Computed values

alpha-Zn2V2O7, gap: HSE06, wavelength: 589, thickness: 500 by r²SCAN+rVV10 with independent particles and HSE06's gap, at 589 nm → real part of the refractive index at 589 nm (provided the direct gap exceeds the photon energy) 2.14, double refraction at 589 nm (if that is longer than the direct-gap wavelength) 0.144
Zn5SeS4 (I-4m2) by G0W0 from r²SCAN, with spin-orbit coupling where it matters, averaged at 300 K, over all directions → ⟨me*⟩ (G₀W₀) 0.19 mₑ
Sc3PbS (Cmcm) by the bands' velocities (r²SCAN, with PBEsol's spin-orbit correction) → plasma energy ħω_p calculated with r2SCAN, including any SOC shift 2.83 eV
ZrMo7 (P4/mmm, No. 123), (211) surface plane by DFT (PBEsol) → specific surface energy 3.23 J/m²
GaSiO3 (I41/a, No. 88) by r²SCANh → average volume per atom 15.7 Å^3/atom
Cd5OS4 (I-4m2, No. 119) by r²SCAN+rVV10 → maximum directional lattice thermal conductivity at 300 K from the Boltzmann transport equation with r2SCAN 5.24 W m⁻¹ K⁻¹
MgP2 (Pna21, No. 33) by DFT (r2SCAN) → shear modulus 25 GPa, Young's modulus of elasticity 65 GPa
SrPrCoO4 (I4mm, No. 107) by r²SCAN+U (remark: 4f moments left out) → magnetic moment 0.00 μB per atom
ScIn2Se4 (R-3m, No. 166) by DFT (r2SCAN) → 300 K resistivity of 8-nm-wide square nanowires from r2SCAN, corrected for spin-orbit interaction where applicable 324.6 micro-ohm cm, electron momentum relaxation time at 300 K (Drude model) 3.28 fs, electrical resistivity due to phonon scattering at 77 K in the Ziman approximation, using r2SCAN with any correction for spin-orbit interaction 70.21 micro-ohm cm, r2SCAN plasma frequency 2.18 eV, phonon-limited TCR at 300 K (r2SCAN, including any SOC correction) 0.341 % per K, resistivity anisotropy ρ_max/ρ_min (r2SCAN, with any spin-orbit correction) 1.29
K2GeAs2 (Ibam, No. 72) by r²SCAN+rVV10 → shear modulus 11 GPa, Young's modulus of elasticity 28 GPa
Mg2SnF6 (P-31m, No. 162) by the Bethe-Salpeter equation for an X-ray absorption spectrum (on r²SCAN's bands) → σ_abs at the first F K-edge XAS peak (BSE) 0.79 Mb
LuHfN2 (R-3m) by the bands' velocities (r²SCAN, with PBEsol's spin-orbit correction) → plasma energy ħω_p calculated with r2SCAN, including any SOC shift 6.69 eV
Nb9Co4Ge (I4/mcm, No. 140) by r²SCAN, at 300 K with vibrations → phonon-corrected volume V at 300 K from the r2SCAN meta-GGA 15.70 Å^3/atom
Th2Cu2Sn (Cmmm, No. 65), (041) surface plane by DFT (r2SCAN) → specific surface energy 1.21 J/m²
MgCd2Te3 (Cc) by hybrid DFT (HSE06) → calculated minimum direct band gap 2.08 eV
PtIn6Ga2O8 (Fm-3m, No. 225) by DFT (r2SCAN) → average volume per atom 14.8 Å^3/atom
Na3Ag3Ga8 (Immm), (011) surface by DFT (r2SCAN) → specific surface energy 0.68 J/m²
SrSb3 (C2/m, No. 12), (201) surface plane by DFT (r2SCAN) → work function 4.00 eV
Ag2FeSiS4 (Pmn21, No. 31) by DFT (r2SCAN) → shear modulus 18 GPa, Young's modulus of elasticity 51 GPa
Sc2AsSe (P63/mmc, No. 194) by linear response in r²SCAN → λep (r2SCAN) 0.28
Na2ZnGeO4 (Pc) by r²SCAN+rVV10 → magnetic moment 0.00 μB per atom
HfRh3 (Pm-3m) by DFT (r2SCAN) → average volume per atom 15.0 Å^3/atom [experiment: volume = 14.96 Å³/atom (diffraction)]
Y2Pd5Au5 (C2/m, No. 12) by DFT (r2SCAN) → r2SCAN plasma frequency 4.06 eV, r2SCAN square-wire resistivity ρ (w = 8 nm, T = 300 K) 30.4 micro-ohm cm, phonon-limited resistivity at 77 K from the Ziman formula (r2SCAN) 2.48 micro-ohm cm, electron transport lifetime τtr at 300 K (Drude model, r2SCAN) 24.3 fs, temperature coefficient of the phonon-limited resistivity at 300 K in r2SCAN 0.346 % per K, resistivity anisotropy ρ_max/ρ_min 2.68
Ba2Sc2O5 (Ima2, No. 46), temperature: 300 by Boltzmann equation in r²SCAN → average lattice thermal conductivity at 300 K (r2SCAN) 3.18 W m⁻¹ K⁻¹, minimum principal component of κph(300 K) from the BTE at the r²SCAN level 2.60 W m⁻¹ K⁻¹, ratio of maximum to minimum directional lattice thermal conductivity at 300 K from the Boltzmann transport equation with the r2SCAN functional 1.47, average phonon broadening relative to mode frequency at 300 K from the BTE with the r2SCAN functional 3.43 %, coherence fraction κC/(κP + κC) at 300 K from r2SCAN BTE calculations 14.62 %